DFT (PBEsol) gives ZrCl2 (zirconium dichloride) (space group Fm-3m) a DOS near EF (about ±0.2 eV) of 1.665 states/eV per atom, a Fermi velocity averaged over the Fermi surface of 1.620 10⁵ m/s, a direction-averaged Drude plasma frequency of 2.701 eV and a direction-averaged resistivity scaling figure of merit (ρ0λ) of 11.60 10⁻¹⁶ Ω m². PBE0@PBE predicts that 3C-silicon carbide has a theoretical smallest valence-to-conduction band gap at the same k-point of 6.415 eV. Experiment gives SiC (F-43m) a smallest direct gap of 6.0 eV (cubic, 300 K). AM05 gives cubic strontium fluoride (-2.4% equibiaxial strain in (001)) a theoretical electronic band gap of 7.15 eV. PET-OMAD-S (machine-learned potential) gives 3R-cuprous aluminate (+1% equibiaxial strain in (0001)) an elastic strain energy of 2.043 meV atom⁻¹ and a mean biaxial stress (tension positive) of 3.253 GPa. DFT-LDA predicts that B3InP4 (space group I-42m) has a volume of 14.0 A^3/atom. PET-OMAD-S (machine-learned potential) gives omega-phase titanium (under 12 GPa pressure) a volume of 15.0 A^3/atom. In experiments on Ti (P63/mmc) at ambient pressure, the volume is 17.66 Å³/atom (diffraction). DFT-LDA gives D022 niobium trialuminide (space group I4/mmm) a DOS near EF (about ±0.2 eV) of 0.158 states/eV per atom and a Fermi velocity averaged over the Fermi surface of 2.955 10⁵ m/s. DFT (PBE) predicts that cubic tin(II) telluride has a Voigt–Reuss–Hill shear modulus of 22.08 GPa, an aggregate Young's modulus Y (VRH) of 55.49 GPa, an elastic modulus C11 of 113.2 GPa, an elastic modulus C12 of 0.43 GPa, an elastic modulus C44 of 10.37 GPa and a VRH Poisson's ratio of 0.257. As measured, it has a shear modulus of 20.8 GPa (isotropic average of measured elastic constants), a Young's modulus of 51.2 GPa (ultrasonic pulse echo), a C11 of 109.3 GPa (298 K), a C12 of 2.1 GPa (298 K), a C44 of 9.7 GPa (single crystal) and a Poisson's ratio of 0.267 (isotropic average of measured elastic constants). r2SCAN meta-GGA predicts that B2 CuPd (+1% uniaxial strain parallel to [110]) (remark: doubtful) has a DOS near EF (about ±0.2 eV) of 0.578 states/eV per atom. DFT (PBEsol) predicts that cubic barium chloride (space group Fm-3m) (under 4 GPa pressure) has a volume of 28.8 A^3/atom. Experiment gives BaCl2 (Fm-3m) at ambient pressure a volume of 32.95 Å³/atom (diffraction). DFT (PBE) predicts that AlRh (space group P3m1) has a volume of 14.7 A^3/atom. DFT (PBE) predicts that AlN2Y (space group P3m1) has a CBM effective mass of 0.25 m_e. DFT (PBEsol) predicts that tetragonal palladium(II) oxide (space group P42/mmc) has a Voigt–Reuss–Hill shear modulus of 34.68 GPa, an aggregate Young's modulus Y (VRH) of 97.79 GPa, an elastic modulus C11 of 235.2 GPa, an elastic modulus C12 of 108.4 GPa, an elastic modulus C13 of 170.4 GPa and an elastic modulus C33 of 343.8 GPa. PET-OMAD-S (machine-learned potential) gives beta-cristobalite silica (space group I-42d) an orientation-averaged phonon thermal conductivity at 300 K of 10.54 W/(m K), a κ_lat ⊥ c at 300 K of 10.93 W/(m K), a c-axis component of the lattice thermal conductivity tensor at 300 K of 9.757 W/(m K) and an isotopically pure lattice thermal conductivity κ_pure at 300 K, averaged over x, y and z of 10.56 W/(m K). When SiO2 (P3121) is measured, the thermal conductivity is 6.21 W/(m K) (single crystal, in the basal plane, 300 K, TPRC recommended value from compiled measurements). When SiO2 (amorphous, vitreous silica) is measured, the thermal conductivity is 1.4 W/(m K) (298 K). When SiO2 (quartz, P3121) is measured, the thermal conductivity is 12 W/(m K) (along c, normal conditions). r2SCAN meta-GGA gives TiPd2Al (space group Fm-3m) (on the lattice of ZrPd2Al) a theoretical electronic band gap of 0.00 eV. DFT (PBEsol) predicts that SrHgO2 (space group R-3m) (-1.5% biaxial strain in the (0001) plane) has an elastic modulus C33 of 210.6 GPa, an elastic modulus C44 of 3.89 GPa, an elastic strain energy of 2.581 meV atom⁻¹, a mean biaxial stress (tension positive) of -1.334 GPa and a VRH Poisson's ratio of 0.402.